First-principles data

[r2SCAN meta-GGA] Ag₇K₂₄SbF₄₈ (P-1) (remark: the magnetic order is undecided): largest local moment = 0.96 μ_B, magnetization = 0.09 T
[r²SCAN+rVV10] OsAu₈Cs₈I₁₅Br₈ (Cm): largest local moment = 2.04 μ_B, magnetization = 0.00 T, E(lowest non-FM order) − E(FM) = -3 meV per magnetic atom
[r2SCAN meta-GGA] Hf6Zn7 (R-3m): largest local moment = 0.63 μ_B, magnetization = 0.00 T, absolute spin polarisation at the Fermi level = 0.00 %, E(lowest non-FM order) − E(FM) = -17 meV per magnetic atom
[r2SCAN meta-GGA] tau-boride Co₂₁Ta₂B₆: largest local moment = 2.11 μ_B, magnetization = 1.01 T, absolute spin polarisation at the Fermi level = 40 %, E(lowest non-FM order) − E(FM) = 18 meV per magnetic atom
[r2SCAN meta-GGA] InMn₃C (Pm-3m) (remark: the magnetic order is undecided): largest local moment = 3.19 μ_B, magnetization = 0.00 T, absolute spin polarisation at the Fermi level = 0.00 %, E(lowest non-FM order) − E(FM) = -1 meV per magnetic atom
[r2SCAN meta-GGA] NiGeO₃ (R-3): largest local moment = 1.65 μ_B, magnetization = 0.00 T, E(lowest non-FM order) − E(FM) = -4 meV per magnetic atom
[r2SCAN meta-GGA] TiCrAs2 (P-3m1): largest local moment = 2.89 μ_B, magnetization = 0.00 T, absolute spin polarisation at the Fermi level = 0.00 %, E(lowest non-FM order) − E(FM) = -35 meV per magnetic atom
[r²SCAN+U] AgMn₆P₇O₂₄ (P2₁/m) (remark: the magnetic order is undecided): largest local moment = 4.27 μ_B, magnetization = 0.13 T, E(lowest non-FM order) − E(FM) = -1 meV per magnetic atom
[r²SCAN+U+rVV10] Mo7SeBr16Cl8 (Cm): largest local moment = 2.13 μ_B, magnetization = 0.00 T, E(lowest non-FM order) − E(FM) = -110 meV per magnetic atom
[r2SCAN meta-GGA] Pb16Zr12Ti3RuO48 (P1) (remark: the magnetic order is undecided): largest local moment = 1.07 μ_B, magnetization = 0.02 T, E(lowest non-FM order) − E(FM) = 0.0 meV per magnetic atom
[r²SCAN+U+rVV10] GaFe₃Li₄O₈ (R-3m): largest local moment = 4.00 μ_B, magnetization = 0.00 T, E(lowest non-FM order) − E(FM) = -3 meV per magnetic atom
[r2SCAN meta-GGA] ThFe4Al8 (I4/mmm): largest local moment = 2.13 μ_B, magnetization = 0.00 T, absolute spin polarisation at the Fermi level = 0.00 %, E(lowest non-FM order) − E(FM) = -20 meV per magnetic atom; vs observed: ordered moment = 1 μB (powder, for Fe, 1.5 K, neutron diffraction)